Computed values

orthorhombic ordered Sn$_{0.75}$Ge$_{0.25}$O$_2$ in Immm, No. 71, biaxial ε$_∥$ = +1.5%, (100) plane by PBEsol+D3(BJ) → computed direct band gap 0.855 eV
monoclinic NbTaO$_5$ in Pm, No. 6, biaxial ε$_∥$ = +2.4%, (001) plane by GW (G0W0 from PBE) → computed direct band gap 3.084 eV
rhombohedral ScLaB$_2$S$_6$ in R$\bar{3}$, No. 148, with the lattice vectors of LuScB$_2$S$_6$ by HSE06 hybrid DFT → computed direct band gap 3.184 eV
tetragonal Tl$_2$SiBrI$_5$ in I4mm, No. 107 by B3LYP → computed direct band gap 1.027 eV
Hf3Ge3N8 in Imm2 by HSE06@PBE → computed direct band gap 2.032 eV
triclinic ordered MgSe$_{0.75}$S$_{1.25}$ in P1, No. 1 by r2SCAN+D3(BJ)-ATM → computed direct band gap 0.763 eV
NaCl-type calcium selenide by MS2 → computed direct band gap 3.453 eV [measured: smallest direct gap 4.9 eV (at an unstated temperature)]
BaSe2 in I4/mmm by r2SCAN0+D4 → computed direct band gap 2.848 eV